* GaIn₃N₂As₂ [#35]: r2SCAN electronic density of states near the Fermi level (within about 0.2 eV) 0.134 states/eV per atom, polycrystalline shear modulus in the Voigt-Reuss-Hill approximation 38.13 GPa, E_VRH 100.3 GPa, Poisson's ratio ν_H in the Hill approximation 0.316, estimated Vickers hardness (empirical correlation) 5.757 GPa, isotropic aggregate V_P 4.799 km/s
* 3R-NbSe₂, (0001) in-plane biaxial strain of -1%: rVV10 electronic density of states near the Fermi level (within about 0.2 eV) 0.962 states/eV per atom, ⟨v_F⟩ 2.291 10⁵ m/s, elastic strain energy 2.432 meV atom⁻¹, average in-plane stress (tensile positive) -1.781 GPa
* bcc Ta, (111) in-plane biaxial strain of -1.5%: optB86b-vdW volume 17.7 A^3/atom; vs experiment: unstrained Ta (Im-3m): volume 18.01 Å³/atom (diffraction)
* HgTe [#136], (001) in-plane biaxial strain of +0.5%: r2SCAN+rVV10 volume 37.2 A^3/atom; vs experiment: unstrained HgTe (F-43m): volume 33.85 Å³/atom (diffraction)
* IrTiTa₂ [#225]: LDA electronic density of states near the Fermi level (within about 0.2 eV) 0.615 states/eV per atom, ⟨v_F⟩ 4.253 10⁵ m/s
* ZnHgCa₂S₄ [#160]: GW (G₀W₀@HSE06) calculated electronic band gap 2.36 eV
* IrCsSe₂ [#160]: SevenNet-l3i5 (machine-learned potential) volume 26.7 A^3/atom
* ScAg3As2O8 [C2/m]: PBEsol polycrystalline shear modulus in the Voigt-Reuss-Hill approximation 18.57 GPa, E_VRH 52.48 GPa, Poisson's ratio ν_H in the Hill approximation 0.413, isotropic aggregate V_P 4.646 km/s